Computed values

Compound & Symmetry & Case & Theory & Result & experimental value \\
\hline
tetragonal KLiTe2Zn & I-4m2 & - & PET-OMAD-S (machine-learned potential) & polycrystalline shear modulus in the Voigt-Reuss-Hill approximation 10.80 GPa; VRH-averaged elastic modulus E 27.93 GPa; elastic modulus C11 54.30 GPa; elastic modulus C12 7.02 GPa; elastic modulus C13 11.64 GPa; elastic modulus C33 35.86 GPa & - \\
tetragonal Ir3Mg4Pd3Ta2 & P4/mmm & - & optPBE-vdW & formation energy per atom -0.5 eV per atom & - \\
chalcopyrite GeMgP2 & - & +1% biaxial strain parallel to (001) & PET-OMat-S (machine-learned potential) & strain energy per atom 1.176 meV/atom; direction-averaged in-plane stress σip (positive for tension) 0.808 GPa & - \\
trigonal S2Te4Ti2W & P3m1 & fixed WMo2S2Te4 cell & r²SCAN+D3(BJ) & electronic DOS in a window of about ±0.2 eV centered on the Fermi energy 0.637 states/eV per atom & - \\
triclinic C10H6Cl2N2S2 & P-1 & at p = 3 GPa & r²SCAN+D3(BJ) & lowest q = 0 optical phonon frequency ν_opt (minus sign if imaginary) 72.28 cm^-1 & - \\
Al7P5As2 & R3m & - & DFT-PBEsol & orientationally averaged effective hole mass (harmonic average) 0.393 mₑ & - \\
monoclinic Ca3Ni2Sr2 & C2/m & fixed Sr2Ca3Pt2 cell & DFT-PBEsol & electronic DOS in a window of about ±0.2 eV centered on the Fermi energy 0.472 states/eV per atom; polycrystalline shear modulus in the Voigt-Reuss-Hill approximation 13.80 GPa; VRH-averaged elastic modulus E 34.99 GPa; polycrystalline Poisson's ratio ν (Hill average) 0.268; longitudinal acoustic velocity (polycrystalline average) 3.651 km s⁻¹; S-wave velocity of the polycrystalline material 2.056 km s⁻¹ & - \\
Be3HgS4 & P-43m & - & DFT-HSE06 & volume per atom 17 Å³ per atom & - \\
orthorhombic Pb4S7Sn3 & Imm2 & - & DFT-r2SCAN & longest Pb–neighbour distance in the first coordination sphere 3.015 Å & - \\
orthorhombic Au3InSb2 & Cmcm & +2% [100] uniaxial strain & DFT-PBEsol & calculated band gap 0.0 eV & - \\
cubic Cr2Os & Fd-3m & - & HSE12s & calculated band gap 0.0 eV & - \\
triclinic C10H8Br2F2N2Pt & P-1 & at p = 0.5 GPa & DFT (LDA) & calculated band gap 2.0 eV & - \\
VOCl & - & sheet, +1.2% biaxial strain in its plane & DFT-HSE06 & magnetization M 0.7 μB/atom & - \\
full-Heusler HfNi2Sn & - & - & DFT (LDA) & volume per atom 14 Å³ per atom & volume 15.19 Å³/atom (diffraction) \\
TaSi4C5 & P3m1 & - & GFN1-xTB (tight binding) & lowest q = 0 optical phonon frequency ν_opt (minus sign if imaginary) 71.04 cm^-1 & - \\
rhombohedral Ag7F31Zr6 & R-3 & -1% [11-20] uniaxial strain & DFT-PBEsol & strain energy per atom 0.315 meV/atom; uniaxial tensile stress (negative in compression) -0.812 GPa & - \\